{"compound": "SrScAs", "space_group": "I4/mmm, #139", "system": "(100) face, 4.4 Å film", "method": "DFT-HSE06", "computed band gap [eV]": 0.00}
{"compound": "Sb2ScAlO6", "space_group": "R3m, #160", "method": "DFT-r2SCAN", "computed band gap [eV]": 3.67}
{"compound": "KAgF3", "space_group": "Pnma, #62", "system": "(001) face, 12.0 Å film", "method": "DFT-PBEsol", "computed band gap [eV]": 0.00}
{"compound": "mitrofanovite Pt3Te4", "system": "(11-20) face, 4.0 Å film", "measured": "bulk Pt3Te4 (trigonal layered mitrofanovite, R-3m): band gap 0 eV (metallic, no gap)", "method": "DFT-r2SCAN", "computed band gap [eV]": 0.00}
{"compound": "Ir3RhIn4", "space_group": "I4/mmm, #139", "system": "(100) face, 4.6 Å film", "method": "DFT-r2SCAN", "computed band gap [eV]": 0.00}
{"compound": "Ru2CoCu", "space_group": "P-6m2, #187", "system": "(11-20) face, 3.9 Å film", "method": "DFT-HSE06", "computed band gap [eV]": 0.00}
{"compound": "MoIr3", "space_group": "P63/mmc", "method": "WC", "computed band gap [eV]": 0.00}
{"compound": "Pt2Cu", "space_group": "Cmcm, #63", "method": "WC", "computed band gap [eV]": 0.00}
{"compound": "PdNiAu6", "space_group": "I4/mmm", "system": "(100) surface, 10.1 Å film", "method": "DFT-PBEsol", "computed band gap [eV]": 0.00}
{"compound": "Y3IrPd2Al3", "space_group": "P-62m, #189", "system": "(10-10) face, 18.1 Å film", "method": "r²SCAN+SOC", "computed band gap [eV]": 0.00}
{"compound": "Ir2Rh", "space_group": "P-3m1", "system": "(0001) surface, 19.8 Å film", "method": "DFT-HSE06", "computed band gap [eV]": 0.00}
{"compound": "La2CuSi", "space_group": "R3m, #160", "method": "DFT-HSE06", "computed band gap [eV]": 0.00}
{"compound": "In2Al2P3As", "space_group": "P3m1, #156", "method": "DFT-HSE06", "computed band gap [eV]": 2.16}
{"compound": "SrNiCuSi", "space_group": "P-6m2, #187", "system": "(11-20) face, 8.1 Å film", "method": "DFT-HSE06", "computed band gap [eV]": 0.00}
{"compound": "In6GaAs3Sb4", "space_group": "Cm, #8", "method": "BEEF-vdW", "computed band gap [eV]": 0.00}
{"compound": "VNiGa2", "space_group": "P4/mmm", "system": "(110) surface, 5.7 Å film", "method": "DFT-r2SCAN", "remark": "doubtful", "computed band gap [eV]": 0.00}
{"compound": "SnHgS2", "space_group": "P-1, #2", "system": "(100) face, 7.5 Å film", "method": "HISS", "computed band gap [eV]": 0.00}
{"compound": "Hf2ZrNi2Pd2As4", "space_group": "Fmm2, #42", "method": "PBEsol+DMFT", "computed band gap [eV]": 0.30}
{"compound": "RbMo3Se3", "space_group": "P63/m, #176", "system": "(0001) face, 4.5 Å film", "method": "DFT-HSE06", "computed band gap [eV]": 0.68}
{"compound": "HgIn4P4S", "space_group": "R3m, #160", "method": "N12-SX", "computed band gap [eV]": 1.32}
{"compound": "Ga3AlP3Sb", "space_group": "R3m", "system": "(11-20) surface, 4.0 Å film", "method": "DFT-PBEsol", "computed band gap [eV]": 1.70}
{"compound": "ordered Cd0.8Hg0.2Te", "space_group": "I-4m2, #119", "system": "(100) face, 4.6 Å film", "measured": "bulk Cd0.8Hg0.2Te (alloy, F-43m): band gap 1.05 eV (300 K, optical transmission)", "method": "DFT-HSE06", "computed band gap [eV]": 2.34}
{"compound": "MgScGa", "space_group": "Pnma", "system": "(001) surface, 8.3 Å film", "method": "DFT (LDA)", "computed band gap [eV]": 0.00}
{"compound": "Ca3Ga4Si2", "system": "(110) slab, about 8 Å thick (on the ordered crystal's own axes), with Li for the outermost Ca", "method": "DFT-HSE06", "computed band gap [eV]": 0.00}
{"compound": "CsICl6", "space_group": "R-3m, #166", "system": "(11-20) face, 5.0 Å film", "method": "DFT-HSE06", "computed band gap [eV]": 3.05}
{"compound": "La4SnSe3", "space_group": "I4/mmm", "system": "(100) surface, 6.1 Å film", "method": "DFT-PBEsol", "computed band gap [eV]": 0.00}
{"compound": "KBiTe2", "space_group": "R-3m", "method": "DFT-HSE06", "computed band gap [eV]": 1.59}
{"compound": "CoNi2Cu", "space_group": "I4/mmm", "system": "(100) surface, 5.2 Å film", "method": "DFT-r2SCAN", "computed band gap [eV]": 0.00}
{"compound": "Co3Pd", "space_group": "P63/mmc, #194", "system": "(0001) face, 8.2 Å film", "method": "HISS", "computed band gap [eV]": 0.00}
{"compound": "CsSnSbBr6", "space_group": "P312, #149", "system": "(11-20) face, 11.2 Å film", "method": "DFT-HSE06", "computed band gap [eV]": 3.06}
{"compound": "MgZnS2", "space_group": "Pnma", "system": "(001) surface, 20.6 Å film", "method": "DFT-HSE06", "computed band gap [eV]": 3.27}
{"compound": "CoSn2", "space_group": "I4/mcm, #140", "method": "DFT-PBEsol", "computed band gap [eV]": 0.00}